First-principles data

Calculations on SnPbGeSi3N8 (Pm) with PBE yield a minimum first-shell distance around Pb of 2.078 angstrom and a longest Pb–neighbour distance in the first coordination sphere of 2.217 angstrom.

Calculations on HfTa2ZrSi4 (Pmm2) (under biaxial strain of +3% in the (001) plane) with r2SCAN yield a density of states within about 0.2 eV of the Fermi energy of 0.353 states/eV per atom, an E_strain of 19.98 meV per atom and a mean in-plane stress (negative in compression) of 6.382 GPa.

With LDA, we obtain for AlCu (Pm-3m) a density of states within about 0.2 eV of the Fermi energy of 0.303 states/eV per atom and a relative total energy (C2/m phase taken as zero) of 85.74 meV per atom.

Calculations on Sn2GeC (Cm) with PET-MAD-S 1.6 (machine-learned potential) (remark: without LO-TO splitting) yield an ω_max(Γ) of 523 cm^-1.

With LDA, we obtain for Al2NCl (P3m1) (in the unit cell of Ga2NCl) (remark: doubtful) a density of states within about 0.4 eV of the Fermi energy of 0.099 states/eV per atom.

With vdW-DF2, we obtain for 1T-HfSe2 (P-3m1) (-0.5% biaxial strain in the (0001) plane) (remark: without LO-TO splitting) an ω_max(Γ) of 199 cm^-1.

With PBEsol, we obtain for orthorhombic perovskite BaTiO3 (under biaxial strain of -1% in the (010) plane) an a of 3.922 angstrom, a lattice parameter b of 5.709 angstrom, a cell parameter along the c axis of 5.647 angstrom, a ρ_calc of 6.124 g/cm^3, a mean nearest-neighbor separation of 2.067 angstrom and a minimum first-shell distance around O of 1.875 angstrom. In experiments on BaTiO3 (Amm2), a = 3.99, b = 5.669, c = 5.682 Å (diffraction, on the paper's own axes). In experiments on unstrained BaTiO3 (P4mm), the density is 6.01 g/cm³ (ceramic, sintered, made by direct writing, near full density).

Calculations on CaGe3Se2S2 (P4/mmm) with LDA yield a computed band gap of 0.0 eV.

With PW91, we obtain for RhNiAl2 (P4/mmm) a bulk modulus of 179 GPa.

Calculations on Zn4HfSnO8 (P2/m) (on the lattice of Cd4HfSnO8) with PBE0@PBE yield a computed minimum direct band gap of 3.594 eV.

Calculations on In2NSe (R-3m) with PET-OMat-S (machine-learned potential) yield a bulk modulus of 87 GPa.

Calculations on a two-dimensional structure of InS (under an in-plane biaxial strain of +0.8%) with HSE06 yield a computed band gap of 2.8 eV.

Calculations on ordered Hf0.5Zr0.5O2 (C2/m) with PBE yield a mean atomic volume of 15 Å^3/atom.

With PET-OMat-S (machine-learned potential), we obtain for In3Ga3P2As4 (Cm) a lowest ω_opt(Γ) (< 0 if imaginary) of 42.04 cm^-1.

With PBE+U, we obtain for Fe2CoMo3O12 (Cmm2) a net spin moment of 0.2 Bohr magnetons per atom.

Calculations on In8P3As5 (Pm) (Pm order with 33% unlike pairs) with r2SCAN yield a heat of formation of -0.4 eV/atom.

With rVV10, we obtain for WMo3Se2Te6 (P3m1) a mean atomic volume of 25 Å^3/atom.

With PBE, we obtain for TiWO5 (I4mm) (remark: doubtful) a harmonic mean of the directional hole effective masses of 1.440 m₀.

With PBEsol, we obtain for NaAgO2 (C2/m) a lowest ω_opt(Γ) (< 0 if imaginary) of 134.4 cm^-1.

With WC, we obtain for HfZrTi2O8 (Pm) (+3% uniaxial strain parallel to [010]) (remark: doubtful) a harmonic mean of the directional hole effective masses of 1.971 m₀.

Calculations on Ni3In2Sb2 (C2/m) ([100]–[010] shear strain: +1.5%) with LDA yield a density of states within about 0.2 eV of the Fermi energy of 0.496 states/eV per atom.

Calculations on Pb2SbTaO6 (Amm2) with PBE yield a computed minimum direct band gap of 0.995 eV.

Calculations on Ge3SSe2 (Immm) with PBEsol yield a heat of formation of -0.2 eV/atom.

With PET-OMat-S (machine-learned potential), we obtain for Ga3AlAs3Sb (Cm) (+0.8% uniaxial strain parallel to [001]) an E_strain of 0.434 meV per atom and a stress along the uniaxial loading direction (positive for tension) of 0.716 GPa.